{"compound": "gallium aluminum oxide GaAlO₃", "space_group": "R3m, No. 160", "method": "r2SCAN meta-GGA", "calculated energy gap [eV]": 3.80, "expt.": "GaAlO3 (alloy, R-3c): band gap 6.45 eV (film, XPS energy-loss onset)"}
{"compound": "zirconium(IV) nitride", "space_group": "I4̄3d, No. 220", "method": "DFT (PBEsol)", "bulk modulus [GPa]": 113, "expt.": "Zr3N4 (cubic, I-43d): bulk modulus 224 GPa"}
{"compound": "WPBr", "space_group": "P-6m2", "system": "on the lattice of WAsBr", "method": "rev-vdW-DF2", "N(E) within ~0.2 eV of E_F [states/eV per atom]": 0.875}
{"compound": "FeCo2Pt", "space_group": "Fm-3m", "system": "on the lattice of FeCo2Ge", "method": "DFT-LDA", "net magnetic moment μ [μB/atom]": 1.43}
{"compound": "Pt2Pd3Ge2Sn3", "space_group": "P3m1", "method": "PET-OMat-S (machine-learned potential)", "remark": "without LO-TO splitting", "top zone-centre optical mode [cm⁻¹]": 194}
{"compound": "tungsten vanadium sulfide WVS₄", "space_group": "P6̄m2, No. 187", "method": "PBE+D3(BJ)", "N(E) within ~0.2 eV of E_F [states/eV per atom]": 0.294, "degree of spin polarisation around E_F [%]": -38.81, "maximum atom-resolved spin moment [μB]": 0.685}
{"compound": "gallium aluminum antimonide GaAlSb₂", "space_group": "P4̄m2, No. 115", "method": "r2SCAN0", "remark": "doubtful: the step to a band edge, which was taken from another method's bands, may not hold here", "calculated lowest direct bandgap [eV]": 1.826}
{"compound": "potassium hexafluorobromate", "space_group": "R3̄, No. 148", "method": "vdW-DF-C09", "calculated lowest direct bandgap [eV]": 3.591}